DFT results

Mg2Ir2Ga3 (C2/m), -1.2% biaxial strain in the (001) plane; LDA; near-Fermi-level density of states (DOS, window half-width ≈ 0.2 eV) 0.357 states/eV per atom
FePd6Sb (P4/mmm); PBEsol; cell volume per atom 15.0 A^3/atom
fergusonite gadolinium niobate, +1% uniaxial strain along [010]; PBEsol; computed band gap 3.28 eV [measured: unstrained GdNbO4 (monoclinic fergusonite, C2/c): band gap = 4.93 eV (powder, UV-vis diffuse reflectance)]
orthorhombic Y₄BiSb₃ (Cmmm), at 1 GPa; HSE06; near-Fermi-level density of states (DOS, window half-width ≈ 0.2 eV) 0.091 states/eV per atom
CuIn2Bi (R3m); PBEsol; cell volume per atom 24.0 A^3/atom
cubic Hf₂Co₆B (Fm-3m); PBEsol; aggregate compressional wave velocity V_P 5.523 km/s; polycrystalline transverse sound velocity 2.970 km/s; Debye temperature from elastic constants 439.0 K
rhombohedral Co₄Pd (R-3m), spins ferromagnetic; PBEsol; net magnetic moment μ 1.38 Bohr magnetons per atom
RhIn3 (P42/mnm), at 4 GPa; LDA; near-Fermi-level density of states (DOS, window half-width ≈ 0.4 eV) 0.309 states/eV per atom
CdSnAsP (C2); r2SCAN; cell volume per atom 26.9 A^3/atom
cubic Ca₈Co (Fm-3m), -1.5% uniaxial strain along [110]; HSE06; cell volume per atom 38.6 A^3/atom
monoclinic NbVMo₄ (P2₁/m), +2.4% biaxial strain in the (001) plane; HSE06; cell volume per atom 15.7 A^3/atom
tetragonal SrTiO3 (I4/mcm), +0.75% biaxial strain in the (110) plane; PBEsol; energy difference ΔE with respect to the unstrained lattice 1.504 meV per atom; average in-plane stress (tensile positive) 2.809 GPa
VTiSe3Te (Cm); HSE06+D3(BJ); net magnetic moment μ 0.25 Bohr magnetons per atom
chalcopyrite BeCN₂; PBEsol; computed band gap 3.67 eV
hexagonal CePt₂Al₃ (P6/mmm); HSE06 (remark: doubtful: it includes the strain energy of another functional's geometry); formation enthalpy -1.12 eV atom⁻¹
tetragonal Fe₂Pt₅Zn (I4/mmm), spins ferromagnetic; HSE12; near-Fermi-level density of states (DOS, window half-width ≈ 0.4 eV) 0.285 states/eV per atom; spin polarization around the Fermi energy -15.02 %; largest atomic spin magnetic moment 3.756 μB
tetragonal HfCoGe₂ (P4/nmm); HSE06; cell volume per atom 15.6 A^3/atom
tetragonal BaLa₅Se₈ (I-4); SevenNet-0 (machine-learned potential); cell volume per atom 27.9 A^3/atom
triclinic C₂₆H₂₆Br₂N₂Se₃ (P-1); r2SCAN+D3(BJ); conduction-band effective mass 1.66 mₑ
trigonal CaPbZn₂O₂S₂ (P3m1); vdW-DF-cx; cell volume per atom 18.3 A^3/atom
trigonal BAl₂N₂As (P3m1); r2SCAN; conduction-band effective mass 0.28 mₑ
monoclinic CuMgAlSe₃ (Cm), on the lattice of CuCdAlSe3; HSE06; mean nearest-neighbour (NN) spacing 2.437 angstrom; average distance from the Mg site to its 4 nearest neighbors 2.591 angstrom
tetragonal FeCo₄In₅ (P4/mmm); r2SCAN; power reflection coefficient at 589 nm 46.33 %; index of refraction n for 589 nm light 2.646; imaginary part of the refractive index at 589 nm 2.535; index of refraction n for 193 nm light 1.252; imaginary part of the refractive index at 193 nm 2.766
hexagonal TaHg₃ (P-6m2), on the lattice of TaAu3; HSE06; C13 164.7 GPa; C33 322.6 GPa; C44 68.98 GPa; isotropic Poisson ratio (VRH) 0.364; aggregate compressional wave velocity V_P 4.086 km/s; polycrystalline transverse sound velocity 1.890 km/s